With DFT-PBEsol, we obtain for sodium oxide (Pn-3m) a calculated band gap E$_{g}$ of 0.7 eV.
Calculations on AlAsInP (Pmm2) (constrained to the InAlPSb lattice) with revPBE+D3(BJ) yield a calculated band gap E$_{g}$ of 0.5 eV.
With DFT-r2SCAN, we obtain for D022 vanadium trialuminide a calculated band gap E$_{g}$ of 0.0 eV.
Calculations on ordered Ge$_{1.5}$Si$_{1.5}$N$_{4}$ (P-6) (under biaxial strain of +1.6% in the (0001) plane) with HSE06@PBE yield a calculated band gap E$_{g}$ of 4.4 eV.
With PBE+rVV10L, we obtain for HfO$_{8}$Ta$_{3}$ (Pmmm) (uniaxial strain ∥ [010]: -4.5%) a calculated band gap E$_{g}$ of 0.0 eV.
Calculations on GeSc$_{2}$Se$_{2}$Te$_{2}$ (Imm2) with DFT-r2SCAN yield a calculated band gap E$_{g}$ of 0.7 eV.
Calculations on Li2Mn3NbO8 (C2/m) with vdW-DF yield a calculated band gap E$_{g}$ of 0.0 eV.
Experiment gives unstrained Al2O3 (corundum (alpha), R-3c) an optical gap of 8.8 eV (300 K, optical spectroscopy). With GW (G0W0@PBEsol), we obtain for Al2O3 (R-3) (+1.6% biaxial strain in the (0001) plane) a calculated band gap E$_{g}$ of 8.0 eV.